{"compound": "ordered Mg0.25Cd0.75Se0.25Te0.75", "space_group": "P3m1", "method": "HSE06", "a-axis length [angstrom]": 4.549, "c lattice constant [angstrom]": 14.86, "crystal density [g/cc]": 5.134, "⟨dNN⟩ [angstrom]": 2.758, "shortest Mg–neighbor distance in the first coordination shell [angstrom]": 2.782, "maximum distance from Mg to its first-shell neighbors [angstrom]": 2.801}
{"compound": "Ca2Cu2PAs", "space_group": "P-6m2", "method": "r2SCAN", "a-axis length [angstrom]": 4.091, "c lattice constant [angstrom]": 7.927, "crystal density [g/cc]": 4.525, "⟨dNN⟩ [angstrom]": 2.596}
{"compound": "Pt5Al3", "space_group": "Pbam", "method": "r2SCAN", "a-axis length [angstrom]": 5.428, "b-axis length [angstrom]": 10.79, "c lattice constant [angstrom]": 3.969, "crystal density [g/cc]": 15.10, "⟨dNN⟩ [angstrom]": 2.572, "lab value": "a = 5.417, b = 10.704, c = 3.956 Å (Ge3Rh5 type, powder XRD with LaB6 standard, on the paper's own axes), density = 15.342 g/cm³ (X-ray)"}
{"compound": "AgCuCdSiTe4", "space_group": "I-4", "method": "HSE06", "a-axis length [angstrom]": 6.261, "c lattice constant [angstrom]": 12.22, "crystal density [g/cc]": 5.703, "⟨dNN⟩ [angstrom]": 2.616, "shortest Ag–neighbor distance in the first coordination shell [angstrom]": 2.776, "maximum distance from Ag to its first-shell neighbors [angstrom]": 2.776}